With DFT-r2SCAN, we obtain for Cu3PdNi4 [P2/c] a nickel 3d occupation number per atom of 8.8, a mean energy of the filled nickel 3d states measured from the Fermi level of -1.99 eV, a palladium 4d occupation number per atom of 9.4, a mean energy of the filled palladium 4d states measured from the Fermi level of -3.47 eV, a copper 3d occupation number per atom of 9.8 and a mean energy of the filled copper 3d states measured from the Fermi level of -2.86 eV.
Calculations on Cu4Au3Zn4 [Immm] with DFT-r2SCAN yield an unscreened plasma frequency of 7.03 eV, a r.m.s. Fermi speed of 10.2 ×10⁵ m/s, an electrical resistivity times electron MFP of 10.8 ×10⁻¹⁶ Ω m², a lowest plasma frequency ωp of 6.54 eV, a largest principal plasma frequency of 7.70 eV and a figure of merit ρλ along the optimal transport axis of 9.49 ×10⁻¹⁶ Ω m².
Calculations on MnNiCuS4 [Imma] with DFT-r2SCAN yield a Ni quadrupolar coupling magnitude of 8.44 MHz, a highest nuclear quadrupole resonance frequency of nickel of 4.55 MHz, a principal EFG component Vzz at the Mn site of -2.39 ×10²¹ V/m², a Mn-site field-gradient asymmetry parameter of 0.04, a Mn quadrupolar coupling magnitude of 19.1 MHz and a highest nuclear quadrupole resonance frequency of manganese of 5.72 MHz.
With DFT-r2SCAN, we obtain for GaCuPt3 [C2/c] (remark: metallic, and in good metals electrons carry most of the heat) a Pugh's ductility index (B/G) of 4.74, a speed of longitudinal sound waves of 4.07 km s⁻¹, a vt of 1.65 km s⁻¹, an average sound velocity of 1.87 km s⁻¹, a characteristic Debye temperature Θ of 230 K and a κ_min of 0.70 W/mK.
Calculations on PtCo2CaSi2 [Imma] with DFT-r2SCAN yield a colour parameter L* of 75, an a* value of 0.00, a CIELAB yellow-blue coordinate b* of 3 and a C* (CIELAB color) of 3.
Calculations on VBaS3 [Cc] with DFT-r2SCAN yield a principal EFG component Vzz at the Ba site of -3.27 ×10²¹ V/m², a Ba-site field-gradient asymmetry parameter of 0.66, a Ba quadrupolar coupling magnitude of 18.6 MHz, a highest nuclear quadrupole resonance frequency of barium of 9.98 MHz, a principal EFG component Vzz at the V site of 8.91 ×10²¹ V/m² and a V-site field-gradient asymmetry parameter of 0.16.
With r²SCAN + spin-orbit coupling, we obtain for Mg(ClO4)2·2H2O [C2/m] a hole-band spin splitting of 0.00 meV, a linear-in-k valence-band spin-splitting parameter of 0.00 eV Å, a conduction-electron spin splitting of 0.00 meV and a spin-splitting strength α in the conduction band of 0.00 eV Å.
With DFT-r2SCAN, we obtain for Li2CaSiS4 [I-42m] a hole effective mass in the ab plane of 0.68 m_0 and a m*h,∥c of 1.2 m_0.
With DFT-r2SCAN, we obtain for AlGa2Pt [Cmcm] a volume-specific absorption cross-section σ_abs/V of a small sphere in H₂O (400–700 nm) of 10 μm²/μm³ and a volume-specific absorption cross-section σ_abs/V of a small sphere in H₂O (700–1350 nm) of 4.5 μm²/μm³.
Calculations on AgPdO5P [P-1] with DFT-r2SCAN yield an E_hull of 44 meV atom⁻¹, a crystal binding energy relative to isolated atoms of 4.28 eV atom⁻¹ and a ρ_calc of 5.71 g/cm^3.
With r²SCAN+rVV10 shifted to the HSE06 gap, we obtain for C16H12N2O4PbS [P-1] a static refractive index n(0) of 1.91, an electronic dielectric constant of 3.67, a real refractive index (589 nm) of 1.99, a long-wavelength birefringence of 0.413, an optical anisotropy Δn (589 nm) of 0.489 and an Abbe coefficient of 16.
Calculations on Li3AgN4O12 [R32] with DFT-r2SCAN yield an energy offset between the first and second valence bands of 0.00 eV.
Calculations on Bi2Pd9Te [P4/mmm] with DFT-r2SCAN yield an average interband contribution to Im(ε) in the 800–2500 nm range of 31.
Calculations on Ag2TeO4 [Fddd] with DFT-r2SCAN yield a principal EFG component Vzz at the Ag site of 10.7 ×10²¹ V/m², an Ag-site field-gradient asymmetry parameter of 0.57, a principal EFG component Vzz at the Te site of -0.92 ×10²¹ V/m², a Te-site field-gradient asymmetry parameter of 0.95, a principal EFG component Vzz at the O site of 14.4 ×10²¹ V/m² and an O-site field-gradient asymmetry parameter of 0.22.
Calculations on Pt6FeY [P4/mmm] with DFT-r2SCAN yield a Fe-site μ_spin magnitude (incl. SOC) of 3.62 Bohr magnetons and a total spin moment M_spin with spin–orbit coupling (SOC) of 4.99 μB per formula unit.
Calculations on CmIrO4 [P21/c] with DFT-r2SCAN yield an average QTAIM charge on Cm of 2.22 e, a mean atoms-in-molecules (AIM) charge on Ir of 2.02 e and a mean atoms-in-molecules (AIM) charge on O of -1.06 e.
With DFT-HSE06, we obtain for GeIrS [P21/c] a computed Eg (direct) of 1.80 eV, a computed band-gap energy (incl. SOC) of 1.49 eV and a computed minimum direct band gap with spin-orbit coupling of 1.65 eV.
With r²SCAN+rVV10, we obtain for PHF2 [P212121] an average volume per atom of 12.3 Å³ per atom.
Calculations on Be3RaO4 [P-62c] with DFT-r2SCAN yield an electron mass m* in the basal (ab) plane of 0.38 m_0 and an electron effective mass along the c axis of 0.57 m_0.
With DFT-r2SCAN, we obtain for CrHo3B7 [Cmcm] an imaginary part of the dielectric constant due to interband transitions at 3 eV of 12 and an imaginary part of the dielectric constant due to interband transitions at 5 eV of 8.0.
Calculations on La2PdAu2 [C2/m] with DFT-r2SCAN yield a volume-specific absorption cross-section σ_abs/V of a small sphere in H₂O (400–700 nm) of 23 μm²/μm³ and a volume-specific absorption cross-section σ_abs/V of a small sphere in H₂O (700–1350 nm) of 6.2 μm²/μm³.
With DFT-r2SCAN, we obtain for Cu3Au-type Pt3Mg an average volume per atom of 15.2 Å³ per atom. When Pt3Mg (P4/mmm) is measured, the volume is 14.00 Å³/atom (diffraction).
With r²SCAN+rVV10, we obtain for Bi2La4PN2 [C2/m] a ρλ along the worst axis of 263 ×10⁻¹⁶ Ω m².
With r²SCAN+rVV10, we obtain for Li4Ce3Se8 [R-3m] an average volume per atom of 26.3 Å³ per atom.